DFT results

Nb2W2S7Se (Pm) by PBE+D3(BJ) -> average volume per atom 18.3 A^3/atom
GeSi2C2Sn (Imm2), biaxial ε∥ = +1.5%, (010) plane by LDA -> average volume per atom 14.9 A^3/atom
Hf3Ta2NbC6 (C2/m), biaxial ε∥ = +2%, (001) plane by GGA-PBE -> average volume per atom 12.2 A^3/atom
ScTaNb2Mn2 (Imm2) by SevenNet-0 (machine-learned potential) -> average volume per atom 16.7 A^3/atom
V7HgO12 (C2/m) by PBE+U -> average volume per atom 10.9 A^3/atom
BN (Fmm2), -3% uniaxial strain along [001] by GFN1-xTB (tight binding) -> average volume per atom 9.1 A^3/atom; vs experiment: unstrained BN (F-43m): volume 5.91 Å³/atom (diffraction)
Ni3Cd3AlAs (Pmm2), at 2.5 GPa by GGA-PBEsol -> average volume per atom 15.0 A^3/atom
Na5Cl3I2 (C2/m), biaxial ε∥ = +0.5%, (001) plane by GGA-PBE -> average volume per atom 27.9 A^3/atom
LuAgS2 (I41/amd) by GGA-PBEsol -> average volume per atom 20.2 A^3/atom
B3NP2 (P3m1) by PET-OMAD-S (machine-learned potential) -> average volume per atom 9.7 A^3/atom
B3Al3PSb5 (P3m1) by PET-MAD-S 1.6 (machine-learned potential) -> average volume per atom 22.0 A^3/atom
Zr5CuSn3 (P63/mcm) by GGA-PBEsol -> average volume per atom 20.5 A^3/atom
SrLa2P2Cl2 (Cc), -0.5% biaxial strain in the (001) plane by PET-MAD-S 1.6 (machine-learned potential) -> average volume per atom 26.6 A^3/atom
IrO2 (P42/mnm) by PET-OMAD-S (machine-learned potential) -> average volume per atom 10.5 A^3/atom; vs experiment: volume 10.68 Å³/atom (diffraction)
epsilon-indium monoselenide by SevenNet-0+D3(BJ) (machine-learned potential) -> average volume per atom 29.7 A^3/atom
Be4La2YScO10 (P1), under uniaxial strain of -3% in the [001] direction by PET-OMat-S (machine-learned potential) -> average volume per atom 10.9 A^3/atom